According to DFT-PBE, Na3VO4 [I-42m] (at 4 GPa) has an average volume per atom of 14.3 Å³ per atom.
According to DFT-PBEsol, Sb [Pm-3m] has an average volume per atom of 28.7 Å³ per atom. When it is measured, the volume is 31.55 Å³/atom (diffraction).
According to DFT-PBE, Ni$_{4}$TbP$_{2}$ [P4$_{2}$/mnm, #136] has an average volume per atom of 13.0 Å³ per atom.
According to PET-MAD-S 1.6 (machine-learned potential), In$_{4}$YN$_{5}$ [I4/m, #87] (biaxially strained by +0.75% in the (001) plane) has an average volume per atom of 13.1 Å³ per atom.
At the DFT-PBE level, wolframite-type nickel(II) tungstate shows an average volume per atom of 10.9 Å³ per atom. Experiment gives NiWO4 (P2/c) a volume of 10.65 Å³/atom (diffraction).
At the SevenNet-l3i5 (machine-learned potential) level, ZrNiLa$_{2}$O$_{6}$ [P4/mmm, #123] shows an average volume per atom of 13.4 Å³ per atom.
At the non-SCC DFTB (tight binding) level, alpha-quartz silicon dioxide shows an average volume per atom of 12.3 Å³ per atom. As measured, it has a volume of 12.56 Å³/atom (diffraction).
According to DFT-PBEsol, ordered Hf$_{0.75}$Ti$_{0.25}$O$_{2}$ [Amm2, #38] has an average volume per atom of 10.7 Å³ per atom.
At the DFT-PBEsol level, BaFe2PAs [I4mm] (-3% biaxial strain in the (110) plane) shows an average volume per atom of 17.2 Å³ per atom.
At the DFT-PBEsol level, Sn$_{2}$Cu$_{3}$Ag$_{3}$ [Pm, #6] (under uniaxial strain of +2% in the [001] direction) shows an average volume per atom of 16.1 Å³ per atom.
At the DFT-PBE level, ordered AlAs$_{0.5}$Sb$_{0.5}$ [P$\bar{4}$m2, #115] shows an average volume per atom of 26.8 Å³ per atom.
According to PET-OMat-S (machine-learned potential), inverse perovskite lithium strontium hydride has an average volume per atom of 11.0 Å³ per atom.
According to PBE+D3, GaInSe$_{3}$ [P6$_{3}$/mmc, #194] has an average volume per atom of 25.4 Å³ per atom.
At the SevenNet-0 (machine-learned potential) level, PbCaRu2O6 [I-42m] shows an average volume per atom of 12.3 Å³ per atom.
At the DFT-PBEsol level, WMoGe2Si2 [Cm] shows an average volume per atom of 14.1 Å³ per atom.
At the revPBE level, CuInO [Cmme, #67] (5 GPa) shows an average volume per atom of 15.8 Å³ per atom.
At the PET-OMat-S+D3(BJ) (machine-learned potential) level, IrRuLi$_{4}$O$_{6}$ [C2, #5] (biaxially strained by +0.8% in the (010) plane) shows an average volume per atom of 8.9 Å³ per atom.
According to MACE-MPA-0 (machine-learned potential), cubic perovskite cesium lead trifluoride (under uniaxial strain of +1% in the [111] direction) has an average volume per atom of 23.7 Å³ per atom. Experimentally, unstrained CsPbF3 (Pm-3m) has a volume of 21.77 Å³/atom (diffraction).
At the PET-OMAD-S+D3(BJ) (machine-learned potential) level, Zn$_{2}$BaAs$_{2}$ [Pnma, #62] (under uniaxial strain of +3% in the [100] direction) shows an average volume per atom of 21.8 Å³ per atom. Measurements on unstrained Zn2BaAs2 (Pnma) find a volume of 23.19 Å³/atom (diffraction).
At the MACE-MPA-0 (machine-learned potential) level, Sc4InN5 [R-3m] (-3% biaxial strain in the (0001) plane) shows an average volume per atom of 11.3 Å³ per atom.
At the DFT-PBE level, ordered Sn$_{0.5}$Si$_{0.5}$O$_{2}$ [P2, #3] shows an average volume per atom of 15.9 Å³ per atom.
According to DFT-PBEsol, SnAlCu$_{6}$ [Pmm2, #25] has an average volume per atom of 12.9 Å³ per atom.
According to PET-MAD-S 1.6 (machine-learned potential), HfGe$_{2}$N$_{4}$ [R3m, #160] has an average volume per atom of 11.1 Å³ per atom.
At the DFT-PBEsol level, InScAl$_{2}$N$_{4}$ [P2/m, #10] shows an average volume per atom of 10.1 Å³ per atom.